Simulation summary

trigonal Bi₂CdO₆ (No. 150); r2SCAN meta-GGA; energy of formation -0.99 eV/atom
triclinic Ni₁₇Rh₂O₂₀ (No. 1); r2SCAN+U; density 6.86 g/cm³; energy above competing phases 40 meV/atom
tetragonal La₂InGe₂ (No. 127); r2SCAN+rVV10; density 6.83 g/cm³; energy above competing phases -40 meV/atom; cohesive energy 4.73 eV/atom; states at Fermi level 0.46 per eV per atom
monoclinic CsLiO (No. 14); r2SCAN+rVV10; bulk modulus 21 GPa
cubic diamond (C); r2SCAN meta-GGA; volume 5.6 Å³/atom; vs lab value: volume 5.67 Å³/atom (303 K, diffraction)
cubic Ca₆SnO₈ (No. 225); HSE06 hybrid DFT; calculated least direct gap 4.94 eV; density 3.75 g/cm³; energy above competing phases 3 meV/atom
hexagonal Ru₂Ir₃B₃ (No. 187); r2SCAN meta-GGA; volume 11.3 Å³/atom
rocksalt CrN (No. 225); r2SCAN+rVV10; density 6.21 g/cm³; energy above competing phases -326 meV/atom; cohesive energy 5.20 eV/atom; vs lab value: density 6.1 g/cm³ (B1, X-ray density), cohesive energy 5.14 eV per atom (NaCl type)
Rb4Sn2Te7 (C2); r2SCAN+rVV10; volume 43.0 Å³/atom
orthorhombic ZnBeTe₂ (No. 31), (100)-oriented surface; r2SCAN meta-GGA; surface energy 0.28 J/m2
orthorhombic RhPt₅Cu₂Al₂ (No. 38); r2SCAN meta-GGA; volume 13.9 Å³/atom
tetragonal Sr₄YCuFe₃O₁₁ (No. 107); HSE06 hybrid DFT; calculated band gap 2.44 eV
orthorhombic Ag (No. 38); r2SCAN+rVV10; calculated band gap 0.00 eV; vs lab value: Ag (Fm-3m): band gap 0 eV (a metal, no gap)
Y7Sc4AlN12 (Cm); r2SCANh; net moment 0.00 μB/atom
Be3GePN5 (P-4), (110) surface; r2SCAN meta-GGA; surface energy 3.24 J/m2
orthorhombic WMnIr₂ (No. 51); r2SCAN meta-GGA; net moment 0.00 μB/atom
Ge2Si (I4/mmm), (213) surface; r2SCAN meta-GGA; work function 4.82 eV
tetragonal USbSe (No. 129), (001)-oriented surface; r2SCAN meta-GGA (remark: on (001), next to Se and U); barrier to splitting gaseous H2 in r2SCAN 1.69 eV; transition-state energy for splitting H2 in r2SCAN 1.69 eV; energy of H2's fragments side by side in r2SCAN 1.58 eV
monoclinic AgCuZnSiS₄ (No. 7); HSE06 hybrid DFT; volume 19.7 Å³/atom
trigonal CdBeTe₂ (No. 156); r2SCAN+rVV10; volume 26.4 Å³/atom
tetragonal ThAl₄C₄ (No. 87); HSE06 hybrid DFT; calculated least direct gap 0.83 eV; calculated band gap with spin-orbit coupling 0.35 eV
AgCu2TaTe4 (P-42m); r2SCAN meta-GGA; calculated least direct gap 1.80 eV
triclinic BeHPO₄·H₂O (No. 1), (001)-oriented surface; r2SCAN+rVV10 (remark: may be polar); surface energy 0.59 J/m2
orthorhombic Mg₃In₂AlP₃Se₂S (No. 31); r2SCAN+rVV10; density 3.49 g/cm³; energy above competing phases 77 meV/atom; cohesive energy 3.74 eV/atom